Calculated properties

compound	space group	case	functional	remark	result	measured
monoclinic NiPt3Si4	Pm	As_Si defect (next to 1 Ni, 5 Pt and 2 Si), 12.5% As-doped	DFT-r2SCAN	-	cell length a 5.517 Å; b lattice parameter 3.571 Å; length of lattice vector c 5.937 Å; mean distance between the dopant and its 8 nearest neighbours 2.637 Å; change in average atomic volume 2.111 %	-
CuPt-ordered In2PAs	R3m	(11-20) facet, film 8.5 angstroms in thickness	SCAN	doubtful: it includes the strain energy of another functional's geometry	E_surf 0.61 J/m^2	-
hexagonal NbMoN2	P-6m2	neutral Mo_Nb defect, 48-atom supercell, referenced to the pure elements	SevenNet-0 (machine-learned potential)	-	defect formation enthalpy ΔH_f 0.31 eV	-
trigonal MgAl2H8	P-3m1	sheet, 1L nanosheet	DFT-HSE06	-	theoretical band gap E_g 6.02 eV	-
tetragonal RhNi5Al6	P4/mmm	Si_Al defect (site 1 of 3), 8.33% Si-doped	DFT-PBEsol	-	N(E) within ~0.4 eV of E_F 0.382 states/eV per atom	-
orthorhombic Fe3Co	Immm	(010) facet, film 5.9 angstroms in thickness	DFT-r2SCAN	-	magnetization M 2.54 μB per atom	-
rhombohedral BaSrF4	R-3m	(11-20) facet, film 6.5 angstroms in thickness	DFT-PBE	-	mean nearest-neighbour distance 2.517 Å; extent of the slab's atomic coordinates along the surface normal 4.314 Å; shortest interatomic distance 2.435 Å	-
anti-CdI2-type Ta2C	-	(10-10) facet, film 13.5 angstroms in thickness	DFT-PBEsol	doubtful: it includes the strain energy of another functional's geometry	E_surf 3.92 J/m^2	-
tetragonal NbSiAs	P4/nmm	-	DFT-PBE	-	cell length a 3.509 Å; length of lattice vector c 7.955 Å; calculated density 6.643 g/cm³; mean nearest-neighbour distance 2.618 Å; shortest interatomic distance 2.481 Å	a = 3.491, c = 7.899 Å (diffraction)
CuPt-ordered GaInAs2	R3m	neutral Ga vacancy, 28-atom cell, from the pure elements	DFT-PBEsol	doubtful	defect formation enthalpy ΔH_f 2.34 eV	-
rhombohedral MgZnSn2O6	R3	-	MACE-MPA-0 (machine-learned potential)	-	V/N 11.8 A^3/atom	-
antifluorite Mg2Sn	Fm-3m	(110) facet, film 11.9 angstroms in thickness	PBE+D3(BJ)	doubtful: it includes the strain energy of another functional's geometry	E_surf 0.84 J/m^2	-